Simulation summary

Within DFT (PBE), tetragonal LaSi<sub>2</sub>TaO<sub>8</sub> (I-4m2) (remark: doubtful) is found to have an average electron effective mass of 2.37 m₀. a (11-20)-oriented trigonal ordered Ta<sub>0.5</sub>Nb<sub>1.5</sub>Mo surface (P-3m1) (6.8 Å film) was studied in DFT (PBEsol), where its ⟨d<sub>NN</sub>⟩ equals 2.733 Å, its vertical distance between the film's topmost and bottommost nuclei equals 4.605 Å and its minimum distance between any two atoms equals 2.692 Å. a (11-20)-oriented rhombohedral ordered Mg<sub>0.75</sub>Zn<sub>0.25</sub>O surface (R-3m) (4.5 Å film) was studied in MACE-MPA-0+D3(BJ) (machine-learned potential), where its γ<sub>surf</sub> equals 2.41 J/m². Within HSE06@PBE, a (11-20)-oriented trigonal ordered ZnS<sub>0.5</sub>Se<sub>0.5</sub> surface (P3m1) (5.9 Å film) is found to have an electron affinity (EA) of 3.34 eV. A neutral Co monovacancy (site 1 of 2) in monoclinic CaZrCo<sub>4</sub>Si<sub>4</sub> (C2/m) (30-atom cell) was studied in DFT (PBEsol), where its average nearest-neighbor outward relaxation at the defect site equals -0.191 Å and its maximum change in position of a host atom equals 0.248 Å. a (11-20)-oriented trigonal Al<sub>2</sub>Cu surface (P-3m1) (7.1 Å film) was studied in DFT (PBEsol), where its work function equals 4.25 eV. The (100) surface of TaNbCTe (Imm2) (8.0 Å film) was studied in vdW-DF-cx, where its density of states within about 0.2 eV of the Fermi energy equals 0.526 states/eV per atom. Within DFT (PBE), a freestanding sheet of monoclinic Hf<sub>2</sub>P<sub>3</sub>I<sub>3</sub> (Pm) (3 layers) (remark: doubtful) is found to have a work function of 4.13 eV. A neutral Ti monovacancy (next to 2 C and 4 N) in orthorhombic Ti<sub>4</sub>CN<sub>3</sub> (Cmmm) (32-atom cell, from the pure elements) was studied in optB86b-vdW (remark: doubtful: it includes the strain energy of another functional's geometry), where its defect formation enthalpy ΔH<sub>f</sub> equals 5.02 eV. Within PBEsol+D3(BJ), a freestanding sheet of trigonal ordered In<sub>0.5</sub>Ga<sub>0.5</sub>Se (P-3m1) (3 layers) (remark: doubtful) is found to have an ionization potential of 5.39 eV. trigonal BaSb<sub>2</sub>O<sub>6</sub> (P-31m) was studied in MACE-MPA-0 (machine-learned potential), where its average volume per atom equals 16.4 Å^3/atom. In experiments on BaSb2O6 (P-31m), the volume is 15.59 Å³/atom (294 K, diffraction). A neutral P self-interstitial in orthorhombic CdP<sub>2</sub> (24-atom cell, Cd-rich) was studied in r2SCAN meta-GGA, where its defect formation enthalpy ΔH<sub>f</sub> equals 2.30 eV. Within r2SCAN+rVV10, Si substituting for N in hexagonal YN (P6<sub>3</sub>/mmc) (1 in 24) is found to have a cell spin magnetic moment of 1 μ_B and a largest on-site spin moment of 0.307 μ_B. A sheet of Hf4S3Se5 (Cm) (1 layer) was studied in PBE+D3(BJ), where its energy of cleavage equals 0.42 J/m². Within PET-OMAD-S (machine-learned potential), trigonal MgSiN<sub>2</sub> (P3m1) is found to have an average volume per atom of 10.9 Å^3/atom. Within r2SCAN meta-GGA, a neutral O vacancy (site 1 of 2) in CoTa2O6 (P42/mnm) (36-atom cell, from the pure elements) is found to have a defect formation enthalpy ΔH<sub>f</sub> of 6.08 eV.